crystal & space group & case & functional & remark & result & lab value \\
\hline
V$_{3}$GaO$_{8}$ & Cm & under uniaxial strain of -3.6% in the [010] direction, other dimensions fixed & PBEsol+DMFT & - & largest paramagnetic-state d-shell local moment at long times 0.962 μ_B; max. instantaneous d moment 1.693 μ_B & - \\
KCuF$_{2}$ & R$\bar{3}$m & - & mBJ & - & electron effective mass m* 1.66 m_0 & - \\
K2AgYI6 & R3 & - & PBEsol & - & static ε$_{r}$ 10.8 & - \\
ilmenite LiNbO$_{3}$ & - & - & DD-RSH-CAM & - & calculated E$_{g}$ 6.91 eV & LiNbO3 (R3c): band gap = 4.0 eV (approximate) \\
ordered Mg$_{0.25}$Cd$_{0.75}$S & P$\bar{4}$3m & -2.4% (001) biaxial strain & HSE06 & - & calculated minimum direct energy gap 2.625 eV; E$_{strain}$ 4.900 meV/atom; average in-plane stress (σ$_{xx}$ + σ$_{yy}$)/2 (tensile > 0) -1.347 GPa & - \\
Ti2VSn & P4/mmm & - & RPA@r2SCAN & - & E$_{f}$ -0.25 eV per atom & - \\
LiNbO3-type ZnSnO$_{3}$ & R3c & [1$\bar{1}$00] axis strained uniaxially by +1.5% & r2SCAN & - & calculated E$_{g}$ 1.94 eV & unstrained ZnSnO3 (R3c): band gap = 3.4 eV \\
Hf$_{3}$S$_{2}$SeTe$_{3}$ & R3 & - & HSE06+D3(BJ) & doubtful: the gap is so narrow that the bands may be crossed or inverted & calculated E$_{g}$ 0.07 eV & - \\
Pb$_{2}$CdSnTe$_{4}$ & P4mm & -2.4% (110) biaxial strain & optB88-vdW & - & volume 32.8 Å³ per atom & - \\
ordered Cd$_{0.6}$Hg$_{0.4}$S$_{0.8}$Te$_{0.2}$ & Imm2 & at a pressure of 2 GPa & LDA & - & volume 25.4 Å³ per atom & - \\
SrHfO$_{3}$ & Cmcm & +3% (001) biaxial strain & HSE06 & - & calculated minimum direct energy gap 4.712 eV & SrHfO3 (Pnma): band gap = 6.1 eV (film, spectroscopic ellipsometry) \\
Cu$_{2}$S & C2/m & - & SCAN+rVV10 & - & calculated E$_{g}$ 0.00 eV & Cu2S (phase not stated): band gap = 1.2 eV (0 K) \\
Y$_{6}$C$_{2}$NO$_{3}$ & C2/m & at a pressure of 6 GPa & HSE06 & - & volume 14.3 Å³ per atom & - \\
TaW$_{2}$N$_{3}$ & Cm & - & AM05 & doubtful: it includes the strain energy of another functional's geometry & E$_{f}$ -0.74 eV per atom & - \\
Pb$_{2}$Ge$_{3}$S$_{2}$Se$_{3}$ & R3m & at a pressure of 0.5 GPa & PET-OMat-S (machine-learned potential) & - & volume 24.7 Å³ per atom & - \\
MgBi2O6 & P42/mnm & +1% biaxial strain in the (001) plane, other dimensions held & PBEsol & without LO-TO splitting & highest optical phonon frequency at Γ 623 1/cm & - \\
LiNbIrIn & F-43m & - & mBJ & - & electron effective mass m* 0.30 m_0 & - \\
Ca$_{2}$LaSc & P4mm & - & r2SCAN & - & volume 36.7 Å³ per atom & - \\
ordered Al$_{0.5}$Ga$_{0.5}$N & P4/mmm & 3/3 superlattice & PBEsol & - & mean phonon thermal conductivity κ$_{ph}$ at a temperature of 300 K 14.37 W m-1 K-1; lattice thermal conductivity perpendicular to the c axis at 300 K 15.88 W m-1 K-1; c-axis κ$_{lat}$ at 300 K 11.36 W m-1 K-1; orientation-averaged phonon thermal conductivity at 300 K for isotopically pure material 14.43 W m-1 K-1 & - \\
CuAg$_{2}$C$_{3}$N$_{3}$Se$_{3}$ & Cm & - & r2SCAN+D4 & - & electron effective mass m* 0.47 m_0 & - \\
BaCa2Zn & P4/mmm & - & HSE06 & - & single-crystal elastic constant C13 10.16 GPa; single-crystal elastic constant C33 33.55 GPa; single-crystal elastic constant C44 8.82 GPa; Poisson's ratio ν$_{H}$ in the Hill approximation 0.235; longitudinal wave speed c$_{L}$ in a polycrystal 3.175 km s⁻¹; transverse wave speed c$_{T}$ in a polycrystalline solid 1.868 km s⁻¹ & - \\
Ag$_{2}$ScBO$_{4}$ & I$\bar{4}$ & shear strain of +1.2% between the [100] and [001] directions & PET-MAD-S 1.6 (machine-learned potential) & - & E$_{strain}$ -0.045 meV/atom; τ$_{shear}$ 0.054 GPa & - \\
Ba3Sb2O8 & R-3m & +2.4% biaxial strain in the (0001) plane & HSE06 & - & lattice parameter a 6.253 Å; lattice constant c 20.98 Å; ρ 5.494 g/cm³; avg. NN distance r$_{NN}$ 2.038 Å; d$_{min}$(Sb–first shell) 1.860 Å; d$_{max}$ from Sb to its first coordination shell 1.880 Å & - \\
Fe$_{2}$Pt$_{3}$Ni & C2/m & - & WC & - & electronic DOS in a window of about ±0.2 eV centered on the Fermi energy 0.929 states/eV per atom; spin polarization ratio near the Fermi energy -47.63 %; maximum site-projected spin moment 2.989 μ_B & - \\
BaSn$_{2}$O$_{3}$ & Imma & - & PBEsol & doubtful & one-third of the trace of the high-frequency dielectric tensor 6.459; polarization-averaged long-wavelength refractive index 2.541 & - \\
ordered CdBe$_{2}$S$_{2.5}$Se$_{0.5}$ & R3m & - & HSE06 & - & calculated E$_{g}$ 2.93 eV & - \\
ordered Rb$_{2}$S$_{0.5}$Se$_{0.5}$ & P4/mmm & (001) biaxial strain, ε$_{∥}$ = +1%, ε$_{⊥}$ = 0 & HSE03+SOC & - & calculated minimum direct energy gap 2.468 eV; E$_{strain}$ 0.952 meV/atom; average in-plane stress (σ$_{xx}$ + σ$_{yy}$)/2 (tensile > 0) 0.360 GPa & - \\
MgCd$_{2}$Zn$_{3}$O$_{6}$ & R3 & - & PBEsol & - & E$_{f}$ -1.49 eV per atom & - \\
NiSe$_{6}$IBr & P1 & - & MS1 & doubtful: it includes the strain energy of another functional's geometry & E$_{f}$ -0.09 eV per atom & - \\
Ca$_{3}$MgAs$_{2}$N$_{6}$ & P1 & - & r2SCAN & - & highest Γ-point phonon frequency of the simulation cell 847.9 1/cm; enthalpy of mixing ΔH$_{mix}$ from the Cmc21 end members Mg$_{2}$AsN$_{3}$ and Ca$_{2}$AsN$_{3}$ 19.35 meV/atom & - \\
V2NbCN2 & Imm2 & - & PBEsol+DMFT & - & largest paramagnetic-state d-shell local moment at long times 0.101 μ_B; max. instantaneous d moment 1.712 μ_B; quasiparticle mass renormalisation 1.193 & - \\
MgPd$_{5}$ & Cmmm & +2.4% (001) biaxial strain & PET-MAD-S 1.6 (machine-learned potential) & - & minimum optical phonon frequency ω$_{min}$ at the Γ point (imaginary modes negative) 100.3 1/cm & - \\